Computed values

Ru2CoPtSi8 (R3m) | DFT (LDA) | density of states within about 0.4 eV of the Fermi level: 0.369 states/eV per atom
rhombohedral perovskite potassium metaniobate, -0.5% uniaxial deformation along [11-20] | DFT-PBE | static permittivity: 29.2 [observed: unstrained KNbO3 (Amm2): static permittivity 1000 (single crystal, component paired with r42)]
Ag5SbS4 (Cmc21), (010) plane strained biaxially by -1% | DFT-PBEsol | lattice constant a: 7.612 Å | lattice constant b: 12.28 Å | lattice constant c: 8.475 Å | density: 6.617 g/cm³ | mean distance to the nearest neighbour: 2.476 Å | shortest distance from S to its first shell of neighbours: 2.456 Å [observed: Ag5SbS4 (Cmc21): a = 7.873, b = 12.467, c = 8.583 Å (diffraction, on the paper's own axes); unstrained Ag5SbS4 (stephanite, Cmc21): density 6.275 g/cm³ (natural mineral, specific gravity)]
LaCuSbCl (R3m) | PET-MAD-S 1.6 (machine-learned potential) | volume: 37.2 Å³ per atom